First-principles data

| Formula | Symmetry | Case | observed | Functional | Remark | Result |
|---|---|---|---|---|---|---|
| AuTlO2 | P4mm | - | - | DFT (LDA) | - | density of states within about 0.2 eV of the Fermi level 0.713 states/eV per atom; mean Fermi velocity 3.640 10⁵ m/s |
| MgVCrO4 | Imma | - | - | DFT-PBEsol | - | net moment 0.14 μB/atom |
| YScH6O6 | P-6 | - | - | DFT-PBEsol | doubtful: the cell is unstable against strain in DFT | elastic constant C11 99.38 GPa; elastic constant C12 56.23 GPa; elastic constant C13 72.53 GPa; elastic constant C33 196.3 GPa; elastic constant C44 -27.77 GPa |
| fluorite cadmium difluoride | Fm-3m | P = 8 GPa | - | DFT (r2SCAN) | - | hole mass (harmonic mean over directions) 2.778 m_e |
| TiCo | P-6m2 | - | - | DFT-PBEsol | - | volume 12.9 Å³/atom |
| KLiMnO2 | C2/m | - | - | PBE+U | - | lattice constant a 11.24 Å; lattice constant b 3.439 Å; lattice constant c 8.476 Å; β of the conventional cell 120.5 ° |
| Te2As2S | C2/m | -1.2% equibiaxial strain in (100) | - | PBE+D3(BJ) | - | energy relative to the unstrained cell 2.557 meV/atom; mean in-plane stress, positive in tension -1.280 GPa |
| ordered Ge0.5Si2.5N4 | R-3m | P = 6 GPa | - | GFN1-xTB (tight binding) | - | mean electron mass 0.38 m_e |
| diamond cubic elemental silicon | - | - | volume 20.02 Å³/atom (diffraction) | GFN1-xTB (tight binding) | - | volume 22.0 Å³/atom |
| SnPbSSe | - | sheet | - | SCAN | doubtful: it includes the strain energy of another functional's geometry | energy of formation -0.40 eV/atom |
| KLaZr2O6 | Amm2 | - | - | SCAN | - | mean electron mass 0.72 m_e |
| antiperovskite Mn3InC | - | - | - | SevenNet-0 (machine-learned potential) | - | volume 12.3 Å³/atom |
| ε-FeSi | P213 | +1% biaxial strain in the (111) plane | unstrained FeSi (cubic, P213): band gap 0.06 eV (approximate, below 100 K; gap closes at higher temperature) | LDA (VWN) | doubtful: the gap is so narrow that the bands may be crossed or inverted | calculated band gap 0.10 eV |
| PdPtNi6 | P4/mmm | - | - | DFT-PBEsol | - | calculated band gap 0.00 eV |
| SnZn2PSb | P4mm | - | - | DFT-PBEsol | - | density of states within about 0.2 eV of the Fermi level 0.338 states/eV per atom |
| cubic Laves phase lanthanum dialuminide | - | - | - | DFT-PBEsol | - | lowest optical phonon at the zone centre (negative if imaginary) 106.5 cm⁻¹ |
| CdZnAl4O8 | F-43m | P = 20 GPa | - | HSE06@PBE | - | calculated band gap 5.54 eV |
| GeSi5 | I-4m2 | -0.5% equibiaxial strain in (110) | - | DFT-PBEsol | - | volume 20.4 Å³/atom |
| Ga2SeS | - | sheet | - | hybrid DFT (HSE06) | - | calculated band gap 2.95 eV |
| NbWMoSi6 | Imm2 | at 4 GPa | - | MACE-MPA-0 (machine-learned potential) | - | volume 13.7 Å³/atom |
| MgZnRh4O8 | F-43m | - | - | SevenNet-0+D3(BJ) (machine-learned potential) | - | volume 11.3 Å³/atom |
| Pd3AgCuIn | P-6m2 | at 2.5 GPa | - | DFT-PBE | - | density of states within about 0.2 eV of the Fermi level 0.361 states/eV per atom |
| MgPb | R-3m | - | - | DFT-PBE | - | density of states at the Fermi level 0.315 states/eV per atom; shear modulus (Hill average) 13.76 GPa; Young's modulus (Hill average) 36.76 GPa; elastic constant C11 56.49 GPa; elastic constant C12 27.59 GPa; elastic constant C13 28.01 GPa |
| BaSrZrSnO6 | F-43m | - | - | DFT-PBEsol | - | volume 14.0 Å³/atom |